First-principles data

Task: estimate the HSE06 hybrid DFT result for the Pt-Pd-Al compound PtPd2Al (space group P4/mmm, No. 123) (on the lattice of PtPd2In).
Answer: density of states within about 0.2 eV of the Fermi level 0.526 states/eV per atom and mean Fermi velocity 4.840 10⁵ m/s

Q: What does r2SCAN meta-GGA give for K2CaH3F (space group Immm, No. 71) (+0.5% biaxial strain in the (001) plane)?
A: The lowest optical phonon at the zone centre (negative if imaginary) is 69.53 cm⁻¹.

Q: What does r2SCAN meta-GGA give for quaternary Heusler MnCoNiSn (space group F-43m, No. 216) (-1% biaxial strain in the (001) plane)?
A: The magnetic moment is 1.5 μB/atom.
In experiments on unstrained MnCoNiSn (F-43m), the saturation moment per atom is 1.2 μB (5 K, magnetisation isotherm to 50 kOe).

Q: What does HSE06 hybrid DFT give for Hg2Zn3S2Te3 (space group R3m, No. 160) (-0.5% biaxial strain in the (10-10) plane)?
A: The energy relative to the unstrained cell is 0.413 meV/atom and the mean in-plane stress, positive in tension is -0.470 GPa.

Q: What does r2SCAN meta-GGA give for the Sr-Ga-Bi compound SrGa2Bi (space group P4/mmm, No. 123) (on the lattice of SrSn2Bi) (remark: doubtful)?
A: The mean Fermi velocity is 6.355 10⁵ m/s.

Q: What does GGA-PBEsol give for paramontroseite VO2 (space group Pnma, No. 62)?
A: The volume is 10 Å³/atom.
Experiment gives it a volume of 11.21 Å³/atom (diffraction).

Task: estimate the GGA-PBEsol result for Sc2SbP (space group P63/mmc, No. 194).
Answer: bulk modulus 84 GPa

Task: estimate the r2SCAN meta-GGA result for NaCl-type BaO (at 1 GPa).
Answer: mean lattice thermal conductivity at 300 K 4.328 W/(m K) and mean lattice thermal conductivity at 300 K with a single isotope of each element 4.335 W/(m K)
Measurements on BaO (Fm-3m) at ambient pressure find a thermal conductivity of 3 W/(m K) (ceramic, 298 K).

Task: estimate the HSE06 hybrid DFT result for CuAgCdSnSTe3 (space group P1).
Answer: volume 30 Å³/atom

Task: estimate the OFR2 result for the Pt-Cu-Al compound Pt3CuAl2 (space group P3m1, No. 156).
Answer: volume 15 Å³/atom

Q: What does GGA-PBEsol give for the Ca-La-Au-Cu compound CaLaAuCu (space group P3m1, No. 156)?
A: The resistivity times mean free path, ρλ (mean over directions) is 16.08 10⁻¹⁶ Ω m², the resistivity times mean free path, ρλ (in the basal plane) is 14.95 10⁻¹⁶ Ω m², the resistivity times mean free path, ρλ (along c) is 18.94 10⁻¹⁶ Ω m², the Poisson's ratio (Hill average) is 0.332, the longitudinal speed of sound in a polycrystal is 3.502 km/s and the transverse speed of sound in a polycrystal is 1.758 km/s.

Task: estimate the GGA-PBEsol result for the sodium magnesium zirconium selenide Na2MgZrSe4 (space group P2/m, No. 10) (+1% biaxial strain in the (010) plane, other dimensions held) (remark: doubtful).
Answer: mean electronic relative permittivity 8.071 and long-wavelength refractive index (mean over directions) 2.841